Calculated properties

SrHg in Pm-3m, #221 was studied in GGA-PBEsol, where its density of states within about 0.2 eV of the Fermi energy equals 0.639 states/eV per atom, its mean Fermi velocity ⟨vF⟩ equals 6.293 10⁵ m/s, its Drude ħω_p (rms average over x, y and z) equals 5.167 eV and its direction-averaged ρλ equals 14.55 10⁻¹⁶ Ω m². Within DFT-LDA, TaTiRe2 in P2/m, #10 is found to have a density of states within about 0.2 eV of the Fermi energy of 0.526 states/eV per atom. Within EAM (force field), Ni3Ag2Cu in P3m1, #156 is found to have a polycrystalline shear modulus in the Voigt-Reuss-Hill approximation of 32.64 GPa, a modulus of elasticity (Hill average) of 89.61 GPa, a single-crystal elastic constant C11 of 159.1 GPa, a single-crystal elastic constant C12 of 102.5 GPa, a single-crystal elastic constant C13 of 83.14 GPa and a single-crystal elastic constant C33 of 200.0 GPa. Within GGA-PBE, hexagonal GeO2 is found to have an εs of 6.3. In experiments on GeO2 (P42/mnm), the static permittivity is 14.5 (single crystal, in the basal plane, infrared reflectance). Within DFT-LDA, wurtzite CdS in P63mc, #186 (+1.2% biaxial strain in the (11-20) plane) is found to have an orientationally averaged effective hole mass (harmonic average) of 0.293 m₀, an energy difference ΔE with respect to the unstrained lattice of 1.719 meV per atom and an average in-plane normal stress (+ tensile, − compressive) of 1.077 GPa. In experiments on unstrained CdS (P63mc), the hole mass is 0.8 m_e (300 K). Within DFT-LDA, SiSe2 in Ibam (-1.5% biaxial strain in the (100) plane) is found to have an energy difference ΔE with respect to the unstrained lattice of 2.465 meV per atom and an average in-plane normal stress (+ tensile, − compressive) of -1.020 GPa. CsCrP2Se7 in C2, #5 (-0.5% uniaxial strain along [100]) was studied in MACE-MPA-0 (machine-learned potential), where its average volume per atom equals 31.3 A^3/atom. GdRu2Ge2 in I4/mmm (+1% biaxial strain in the (001) plane, other dimensions held) was studied in GGA-PBEsol, where its density of states within about 0.2 eV of the Fermi energy equals 0.567 states/eV per atom, its spin polarization near the Fermi level equals -7.86 %, its highest spin magnetic moment among all atomic sites equals 6.801 Bohr magnetons, its energy difference ΔE with respect to the unstrained lattice equals 3.155 meV per atom and its average in-plane normal stress (+ tensile, − compressive) equals 3.136 GPa. BaCaFe2O6 in P4/mmm (spins alternating (001) planes) was studied in GGA-PBEsol, where its total magnetic moment per atom equals 0.00 Bohr magnetons per atom. Within GGA-PBE, YV2CoH6 in Amm2, #38 is found to have a total magnetic moment per atom of 0.07 Bohr magnetons per atom. Within MACE-MPA-0 (machine-learned potential), ZrSe2 in Fm-3m, #225 is found to have a ΔEf of -1.05 eV atom⁻¹. Pt3Cd3ZnSn in Pmm2, #25 was studied in PET-OMat-S (machine-learned potential), where its polycrystalline shear modulus in the Voigt-Reuss-Hill approximation equals 19.86 GPa and its modulus of elasticity (Hill average) equals 54.84 GPa. Within GGA-PBEsol, TlScTe2 in R-3m, #166 is found to have an average volume per atom of 30.3 A^3/atom. zinc-blende CuBr was studied in revTPSS, where its average volume per atom equals 22.8 A^3/atom. In experiments on it, the volume is 23.03 Å³/atom (diffraction). C1b MnNiSb was studied in GGA-PBEsol, where its lowest Γ-point phonon frequency excluding acoustic modes (imaginary reported as negative) equals 182.2 1/cm. Within GGA-PBE, YLuO3 in P3m1, #156 (-1% biaxial strain in the (0001) plane) is found to have an average electron effective mass of 0.48 m₀. Within GGA-PBEsol, Ge2SiN4 in Cc, #9 is found to have a cell parameter a of 6.728 Å, a lattice parameter b of 9.448 Å, a length of lattice vector c of 5.787 Å, a density of 5.083 g/cm³, a mean nearest-neighbour distance of 1.782 Å and a lattice angle β of the conventional cell of 125.4 °. ordered Ga0.5Al0.5P in Pmc21, #26 (-1.2% uniaxial strain along [001]) was studied in SevenNet-l3i5 (machine-learned potential), where its energy difference ΔE with respect to the unstrained lattice equals 1.353 meV per atom and its uniaxial tensile stress (negative in compression) equals -1.720 GPa. Ga5AlN6 in R3 (-1% uniaxial strain along [0001]) was studied in HSE06@PBE, where its computed direct gap Eg,dir equals 3.586 eV. Within PBE+D3(BJ), BiTaC2 in P3m1, #156 (on the lattice of BiVC2) is found to have a density of states within about 0.2 eV of the Fermi energy of 0.359 states/eV per atom. Within GGA-PBE, Au3Ag2In2Sn2 in Imm2 (-2.25% biaxial strain in the (100) plane) is found to have a computed energy band gap of 0.00 eV. Fe5Rh4Ir in P4/m, #83 was studied in MACE-MPA-0 (machine-learned potential), where its ΔEf equals -0.02 eV atom⁻¹. Within PET-OMat-S (machine-learned potential), In4Al2N3P3 in Cm, #8 is found to have a polycrystalline shear modulus in the Voigt-Reuss-Hill approximation of 42.06 GPa and a modulus of elasticity (Hill average) of 108.2 GPa. Within DFT-LDA, TaW2MoS8 in Pmm2, #25 (+2.25% shear strain between [100] and [001]) is found to have a density of states within about 0.4 eV of the Fermi energy of 0.216 states/eV per atom.